Q: What does PET-MAD-S 1.6 (machine-learned potential) give for TaWMoC2 (R3m) (remark: without LO-TO splitting)?
A: The highest zone-center phonon frequency is 599 cm⁻¹.

Q: What does HSE06 hybrid DFT give for ordered Sn₀.₂₅Si₀.₇₅ (P4̄m2, tetragonal) (-0.8% [100] uniaxial strain)?
A: The theoretical smallest direct gap is 0.995 eV.

Task: estimate the MS2 result for GaBAs2 (P-4m2) (-2.4% biaxial strain in the (001) plane).
Answer: energy relative to the unstrained cell 13.21 meV/atom and mean in-plane stress, positive in tension -5.008 GPa

Q: What does GGA-PBE give for AuAgIn intermetallic (F4̄3m, cubic)?
A: The density of states within about 0.2 eV of the Fermi level is 0.389 states/eV per atom and the mean Fermi velocity is 11.25 10⁵ m/s.

Q: What does GGA-PBEsol give for scheelite-type barium tungsten oxide?
A: The bulk modulus is 63 GPa.
Experiment gives BaWO4 (I41/a) a bulk modulus of 52 GPa (scheelite, 300 K, powder x-ray diffraction under pressure).

Task: estimate the GGA-PBEsol result for NbW₂ intermetallic (P3̄m1, trigonal).
Answer: resistivity at 300 K 4 μΩ cm

Q: What does GGA-PBEsol give for Cu2RhPt (P4mm)?
A: The volume is 13 Å³ per atom.

Q: What does DFT-LDA give for half-Heusler TiNiSi (+1.2% [001] uniaxial strain)?
A: The volume is 14 Å³ per atom.
Experiment gives unstrained TiNiSi (Pnma) a volume of 13.19 Å³/atom (diffraction).

Q: What does GGA-PBEsol give for Sn2TeSe (P4/mmm)?
A: The volume is 29 Å³ per atom.

Task: estimate the r2SCAN meta-GGA result for fluorite-type AuIn₂ ((001) plane strained biaxially by -3%).
Answer: volume 23 Å³ per atom
Experimentally, unstrained AuIn2 (Fm-3m) has a volume of 22.91 Å³/atom (diffraction).

Q: What does PET-MAD-S 1.6 (machine-learned potential) give for ordered Ge₀.₅Si₀.₅C (P4̄m2, tetragonal) (-0.5% [001] uniaxial strain)?
A: The volume is 11 Å³ per atom.

Q: What does r2SCAN meta-GGA give for HfZrCN (P4/mmm, tetragonal)?
A: The lowest optical phonon at the zone centre (negative if imaginary) is 184.2 cm⁻¹, the resistivity from phonons at 300 K (in the basal plane) is 14.39 μΩ cm, the resistivity from phonons at 300 K (along c) is 12.37 μΩ cm, the electron-phonon coupling constant λ is 0.487 and the electrons' mean free path at 300 K is 8.896 nm.

Q: What does GGA-PBEsol give for Li2RhAl (F-43m)?
A: The theoretical band gap is 0.0 eV.

Q: What does PBE+D3(BJ) give for antifluorite disodium selenide ((001) plane strained biaxially by +2%)?
A: The theoretical smallest direct gap is 1.917 eV.

Task: estimate the GGA-PBEsol result for TiSiC₂ (P3m1, trigonal).
Answer: formation energy -0.1 eV per atom

Q: What does GGA-PBE give for NaTiSe2 (R-3m) (on the lattice of NaTiS2)?
A: The theoretical band gap is 0.0 eV.